{"compound": "TiTaSi2", "space_group": "P-6m2", "method": "PET-OMAD-S (machine-learned potential)", "remark": "without LO-TO splitting", "highest-frequency Γ mode without LO–TO splitting [1/cm]": 431}
{"compound": "WV2MoO10", "space_group": "P-4", "method": "PBEsol", "V/N [Å³/atom]": 13.4}
{"compound": "Sn5Si7", "space_group": "P3m1", "method": "SevenNet-l3i5 (machine-learned potential)", "minimum optical phonon frequency ω_min at the Γ point (imaginary modes negative) [1/cm]": 31.88}
{"compound": "SrBaZr2O6", "space_group": "I-42m", "method": "PBE", "V/N [Å³/atom]": 14.6}
{"compound": "K4TiCO6", "space_group": "C2", "method": "B3LYP", "computed VBM–CBM gap [eV]": 5.61}
{"compound": "CrN", "space_group": "I4/mmm", "method": "MACE-MPA-0 (machine-learned potential)", "V/N [Å³/atom]": 8.7, "measured": "CrN (Fm-3m): volume 8.92 Å³/atom (diffraction)"}
{"compound": "AgCuSe", "space_group": "Cmcm", "method": "MACE-MPA-0+D3(BJ) (machine-learned potential)", "V/N [Å³/atom]": 19.3, "measured": "AgCuSe (Pmmn): volume 17.57 Å³/atom (diffraction)"}
{"compound": "Pt3Cd3In2", "space_group": "Pmm2", "system": "under uniaxial strain of -1.5% in the [010] direction, other dimensions fixed", "method": "MACE-MPA-0 (machine-learned potential)", "E_strain [meV per atom]": 1.913, "axial stress under uniaxial loading (tensile positive) [GPa]": -2.245}
{"compound": "Pt3Cd", "space_group": "Pm-3m", "method": "PET-MAD-S 1.6 (machine-learned potential)", "K0 [GPa]": 180}
{"compound": "Pd3PtGe2Sn2", "space_group": "Pm", "method": "r2SCAN", "density of states at the Fermi energy [states/eV per atom]": 0.223}
{"compound": "ScSn3Si4", "space_group": "Pm-3m", "system": "under biaxial strain of +0.75% in the (001) plane", "method": "PBE", "V/N [Å³/atom]": 22.6}
{"compound": "VNbO4", "space_group": "I-4m2", "method": "PBEsol", "V/N [Å³/atom]": 12.0}
{"compound": "monoclinic HfO2", "space_group": "P21/c", "system": "-1.5% biaxial strain in the (001) plane", "method": "PBEsol", "E_strain [meV per atom]": 7.348, "average of the two in-plane principal stresses (tension taken as positive) [GPa]": -6.814}
{"compound": "TiWCr2C2", "space_group": "P4mm", "method": "PBEsol", "unit-cell edge length a [angstrom]": 3.021, "cell length c [angstrom]": 7.005, "ρ_calc [g/cc]": 9.344, "⟨dNN⟩ [angstrom]": 1.980, "smallest first-neighbour distance of tungsten [angstrom]": 2.098, "maximum first-shell W–neighbour separation r_max [angstrom]": 2.136}
{"compound": "CdZnSn2O6", "space_group": "R3", "system": "under biaxial strain of +1% in the (10-10) plane", "method": "MACE-MPA-0+D3(BJ) (machine-learned potential)", "V/N [Å³/atom]": 12.5}
{"compound": "CoCrGe2", "space_group": "P2_1", "system": "under uniaxial strain of -3% in the [001] direction", "method": "PBEsol", "net magnetic moment μ [Bohr magnetons per atom]": 0.22}
{"compound": "CaGaGeH", "space_group": "P3m1", "system": "+2% biaxial strain in the (0001) plane", "method": "LDA", "E_strain [meV per atom]": 7.399, "average of the two in-plane principal stresses (tension taken as positive) [GPa]": 3.463}
{"compound": "HfSnS4", "space_group": "P2/m", "method": "HSE06", "computed direct gap Eg,dir [eV]": 1.627}
{"compound": "wurtzite InN", "space_group": "P63mc", "method": "r2SCAN", "modulus of rigidity (Hill average) [GPa]": 56.42, "Hill-averaged Young's modulus [GPa]": 149.2, "C11 [GPa]": 223.1, "C12 [GPa]": 110.6, "C13 [GPa]": 91.44, "C33 [GPa]": 227.5, "measured": "C12 104 GPa (wurtzite, 300 K); InN (P63mc): C11 225 GPa (film, grazing-incidence inelastic x-ray scattering), C13 108 GPa (film, grazing-incidence inelastic x-ray scattering), C33 265 GPa (film, grazing-incidence inelastic x-ray scattering)"}
{"compound": "Sn5Se2Te3", "space_group": "R-3m", "system": "under uniaxial strain of +2.4% in the [0001] direction", "method": "PBEsol", "E_strain [meV per atom]": 1.975, "axial stress under uniaxial loading (tensile positive) [GPa]": 0.908}
{"compound": "MnFe2", "space_group": "C2/m", "system": "under biaxial strain of -0.75% in the (001) plane", "method": "MEAM (force field)", "V/N [Å³/atom]": 11.9}
{"compound": "Ti3C2Ge", "space_group": "P6_3/mmc", "system": "+1.5% (0001) biaxial strain, out-of-plane dimension fixed", "method": "MACE-MPA-0 (machine-learned potential)", "E_strain [meV per atom]": 8.047, "average of the two in-plane principal stresses (tension taken as positive) [GPa]": 6.666}
{"compound": "W3Mo5N8", "space_group": "P3m1", "system": "+2.4% uniaxial strain along [0001]", "method": "r2SCAN", "unit-cell edge length a [angstrom]": 2.835, "cell length c [angstrom]": 23.52, "ρ_calc [g/cc]": 11.60, "⟨dNN⟩ [angstrom]": 2.165, "smallest first-neighbour distance of nitrogen [angstrom]": 2.130, "maximum first-shell N–neighbour separation r_max [angstrom]": 2.294}
{"compound": "Ga2AlAs2Sb", "space_group": "P3m1", "method": "PBEsol", "E_form [eV/atom]": -0.26}